Calculated properties

- CdYLa6 (R32, no. 155): DFT (r2SCAN) resistivity at 300 K of a square wire 8 nm wide in r2SCAN 308.2 μΩ cm
- BaGe2PN5 (P2_12_12_1, no. 19), wavelength: 248, thickness: 2000, diameter: 50, bias: 3, gap: HSE06, bands: semilocal, shift: 0.44: HSE06, with r2SCAN's spin-orbit correction and a shift set by hand (remark: with an input set by hand) computed band gap in the photodiode 4.27 eV
- HgAs2 (Pna2_1, no. 33), temperature: 300: DFT (r2SCAN) lattice thermal conductivity in its best direction at 300 K by the Boltzmann equation in r2SCAN 0.97 W/(m K), mean lattice thermal conductivity with one isotope of each element at 300 K by the Boltzmann equation in r2SCAN 0.80 W/(m K), share of the heat-carrying phonons' scattering that is by four-phonon collisions at 300 K by the Boltzmann equation in r2SCAN 23.0 %, free path beyond which half of the heat is carried at 300 K by the Boltzmann equation in r2SCAN 53.2 nm, lattice thermal conductivity along a at 300 K by the Boltzmann equation in r2SCAN 0.84 W/(m K), lattice thermal conductivity along b at 300 K by the Boltzmann equation in r2SCAN 0.60 W/(m K)
- Sc2NS (P6_3/mmc, no. 194): DFT (r2SCAN) volume 14.3 Å³/atom
- phosphorus oxynitride (I-43m, no. 217): a learned potential, Reuss's bound at 300 K, on a structure that the potential relaxed and DFT didn't Reuss bulk modulus at 300 K by a learned potential 16.2 GPa; vs observed: PON (cristobalite-type, I-42d): bulk modulus 80 GPa (298 K, rough Birch-Murnaghan fit to all P-V data, including above the 12-20 GPa transition, synchrotron X-ray diffraction compression)
- Ba2H3I (P-3m1, no. 164): hybrid DFT (HSE06) computed band gap 3.15 eV
- Ga2Ca3SrSi6 (P3m1, no. 156): DFT (r2SCAN) density 3.30 g/cm³, cohesive energy 3.93 eV/atom, states at Fermi level 0.289 per eV per atom
- monteponite (cadmium(II) oxide): r2SCAN+rVV10 bulk modulus 155 GPa; vs observed: bulk modulus 150 GPa (powder, high-pressure X-ray diffraction)
- BiCoTh (310) (F-43m, no. 216), no spin: DFT (r2SCAN) surface energy 1.15 J/m2
- Zr2Ti2Mo (R-3m): DFT (r2SCAN) formation energy -0.01 eV/atom
- TaAcO4 (P2_1/c, no. 14): DFT (r2SCAN) net magnetic moment 0.00 μB/atom
- vanadium monoselenide (P6_3/mmc, no. 194): Boltzmann equation in r2SCAN share of the lattice thermal conductivity that is tunnelling between modes at 300 K by the Boltzmann equation in r2SCAN 0.88 %, mean width of the phonons, as a share of their frequency, at 300 K by the Boltzmann equation in r2SCAN 0.63 %
- VTiPb2O6 (I4mm, no. 107): r2SCAN+U bulk modulus 70 GPa
- Sc3O4 (I4/mmm, no. 139): DFT (r2SCAN) volume 11.7 Å³/atom
- GaGe2As (R3m): r2SCAN+rVV10 volume 22.6 Å³/atom
- Sn3As4 (P-43m, no. 215), temperature: 900, bands: hse06, carriers: electrons, doping: 19: phonons at Γ and the response to a field (r2SCAN) static permittivity, as AMSET was given it 17.0, polar phonon's effective energy 24 meV
- boron oxyfluoride (Pca2_1, no. 29): DFT (r2SCAN) bulk modulus 35 GPa
- Cu2ScSi2 (I4/mmm, no. 139), spin-orbit: if heavy: DFT (r2SCAN) phonon-limited resistivity at 300 K along the best direction in r2SCAN, with any correction for spin-orbit coupling 9.40 μΩ cm, ratio of the highest to the lowest resistivity by direction in r2SCAN, with any correction for spin-orbit coupling 1.14, phonon-limited resistivity at 77 K by Ziman's formula in r2SCAN, with any correction for spin-orbit coupling 1.11 μΩ cm, rise of the phonon-limited resistivity with temperature at 300 K in r2SCAN, with any correction for spin-orbit coupling 0.393 % per K, Drude lifetime of the electrons at 300 K in r2SCAN, with any correction for spin-orbit coupling 24.3 fs, plasma energy in r2SCAN, with any correction for spin-orbit coupling 4.53 eV
- Ag2GaAl2 (R-3m): DFT (r2SCAN) density 6.78 g/cm³, cohesive energy 3.15 eV/atom, states at Fermi level 0.249 per eV per atom
- SnCd4Li5Sb3 (P-42m, no. 111): DFT (r2SCAN) net magnetic moment 0.00 μB/atom
- Be3ZnTe4 (100) (Pmn2_1, no. 31): DFT (r2SCAN) surface energy 0.35 J/m2
- MoNbTiSb2Te5 (Cm, no. 8), temperature: 600, bands: hse06, doping: 21: r2SCAN's bands fitted to HSE06's (with spin-orbit coupling) band gap of the bands used, in HSE06 with spin-orbit coupling, negative for an overlap 0.92 eV
- SiPS (Pbam, no. 55): DFT (r2SCAN) volume 21.0 Å³/atom
- half-Heusler lanthanum platinum bismuthide: DFT (r2SCAN) volume 27.8 Å³/atom